formula; space group; case; functional; remark; result; experiment
Sr₃Hf₃HO₈; I4, #79; well-separated dopants; MACE-MPA-0 (machine-learned potential); doubtful: the cell's symmetry or starting geometry may have kept it from a lower structure; E(pair) − E(isolated defects) 1.019 eV; -
K₂MnH₆; Fm3̄m, #225; Bi substituting for Mn, 1 out of 4; LAK; -; "calculated largest gap near E_F 1.238 eV; calculated HOMO-LUMO gap 0.334 eV"; -
CdHgZn₂Te₄; P4̄m2, #115; Se substituting for Te (next to 2 Hg and 2 Zn), with 12.5% selenium; RS-DDH; -; "calculated largest gap near E_F 1.102 eV; calculated HOMO-LUMO gap 1.102 eV"; -
(110)-oriented MgSc₂Fe surface; P4/mmm, #123; film 11.0 angstroms in thickness; r2SCAN meta-GGA; -; work function Φ 3.70 eV; -
Ca₄N₂Se; Cmcm, #63; Br substituting for Se, 1 out of 4; HSE06 hybrid DFT; -; "calculated largest gap near E_F 0.837 eV; calculated HOMO-LUMO gap 0.100 eV; net spin magnetic moment per cell 1 μB; max. atomic spin moment m_s 0.076 μB"; -
WCr₃; -; (110) surface slab, ≈8 Å thick, Cr → Fe substitution at the outermost Cr sites; DFT (PBEsol); -; total magnetic moment per atom 0.76 Bohr magnetons per atom; -
MgCdRh₈Zn₄Ge₂; I4/mmm, #139; -; DFT (PBEsol); -; "longitudinal wave velocity of the polycrystalline aggregate 5.418 km/s; polycrystalline transverse sound velocity 2.872 km/s; Debye temperature Θ_D from the average sound velocity 399.3 K"; -
AgAuInBSe4; I-4; -; r2SCAN meta-GGA; -; E_form -0.25 eV atom⁻¹; -
(100)-oriented RbAgO₂ surface; C2/c, #15; film 9.8 angstroms in thickness; vdW-DF-C09; doubtful: it includes the strain energy of another functional's geometry; surface formation energy 0.58 J/m^2; -
A15 V₃Pd; -; -; SevenNet-0 (machine-learned potential); -; cell volume per atom 14.0 A^3/atom; volume = 14.07 Å³/atom (diffraction)
α-AgAlO₂; -; Mo substituting for Al, 1 out of 7; PBEsol+SOC; -; "net spin magnetic moment per cell 2.963 μB; max. atomic spin moment m_s 2.280 μB; highest atom-resolved orbital moment m_L in absolute value 0.054 μB"; -
YPt2Cu; P4/mmm; neutral Y-on-Cu antisite, 32-atom cell, from the pure elements; r2SCAN+D3(BJ); -; ΔE_f 0.20 eV; -
RbCuFCl2; I4/mcm; -; HSE06 hybrid DFT; -; N(E) within ~0.2 eV of E_F 0.148 states/eV per atom; -
(112̄0)-oriented ZnInAsTe surface; R3m, #160; film 10.7 angstroms in thickness; DFT-LDA; doubtful: it includes the strain energy of another functional's geometry; surface formation energy 0.58 J/m^2; -
YGaF6; Fm-3m; (001) surface, 8.1 Å film; r2SCAN meta-GGA; -; electron affinity χ 3.19 eV; -
(112̄0)-oriented AlSnO₃ surface; P3̄1m, #162; film 5.0 angstroms in thickness; HSE06 hybrid DFT; doubtful: it includes the strain energy of another functional's geometry; surface formation energy 0.97 J/m^2; -